Calculated properties

Calculations on S2 Sn1 [R-3m] ((10-10)-plane biaxial strain: +1.5%) with r2SCAN+D3(BJ) yield a CBM effective mass of 0.53 m0.
In experiments on BeSe (zincblende, F-43m), the smallest direct gap is 5.5 eV (direct gap at zone centre). With HISS, we obtain for BeSe [P63/mmc] a theoretical direct band gap of 3.733 eV and a harmonic average of the effective mass of holes over crystal directions of 0.369 m0.
With hybrid DFT (HSE06), we obtain for Cr1 Zn12 [Im-3] (lattice fixed to that of CrAl12) a net magnetic moment μ of 0.31 μB/atom.
With rev-vdW-DF2, we obtain for C4 Fe1 O4 [Ibam] a theoretical band gap of 2.01 eV.
With OFR2, we obtain for Cr3Mo3Si2 [R-3] (at 7.5 GPa) a V/N of 12.5 A^3/atom.
With mBEEF, we obtain for Ni2SbPO8 [Imm2] a net magnetic moment μ of 0.17 μB/atom.
Calculations on Pt4 S4 Se6 Sn1 [P3m1] with r2SCAN+D3(BJ) yield a calculated density of 7.920 g/cm^3, an average nearest-neighbour interatomic distance of 2.495 Å, a unit-cell parameter a of 3.674 Å, a unit-cell edge length c of 26.93 Å and an average Sn-site bond length (6 nearest neighbors) of 2.623 Å.
Calculations on InAlTe2 [Cm] (-1.5% uniaxial strain along [100]) with DFT (PBEsol) yield a theoretical band gap of 0.00 eV.
Calculations on Cs2AuP [Cmcm] with DFT (PBEsol) (remark: without LO-TO splitting) yield a highest-frequency Γ mode without LO–TO splitting of 300 cm-1.
With mTASK, we obtain for Sr2CoH5 [I4mm] (on the lattice of Sr2IrH5) a theoretical direct band gap of 1.165 eV.
Calculations on Ag5 Sc1 [C2/m] (+2% biaxial (010) strain at constant perpendicular cell length) with hybrid DFT (HSE06) yield a theoretical band gap of 0.00 eV.
With PBEsol+DMFT, we obtain for Co4 Ga1 Sc5 [P4/mmm] (+2.4% strain along the [100] axis, no transverse cell relaxation) a theoretical band gap of 0.00 eV.
Calculations on Br3 Cd3 Sb1 [Pm] (lattice fixed to that of Cd3SbI3) with hybrid DFT (HSE06) yield a theoretical band gap of 1.11 eV.
Calculations on Ag1 Al3 Hg4 [P4/mmm] with r2SCAN+SOC yield a density of electronic states g(E) within roughly 0.2 eV on either side of the Fermi level of 0.356 states/eV per atom.
With r2SCAN+D3(BJ), we obtain for VW3Se8 [Pmm2] a V/N of 20.3 A^3/atom.
When C7H7NO2S4 (P21/c) is measured, a = 6.239, b = 3.993, c = 40.372 Å (100 K, synchrotron powder X-ray diffraction, on the paper's own axes). With HSE06+D3, we obtain for C7H7NO2S4 [P21/c] (external pressure of 3 GPa) a unit-cell parameter a of 5.986 Å, a length of lattice vector b of 3.753 Å, a unit-cell edge length c of 39.48 Å, a calculated density of 1.988 g/cm^3, an average nearest-neighbour interatomic distance of 1.253 Å and a shortest S nearest-neighbour distance of 1.705 Å.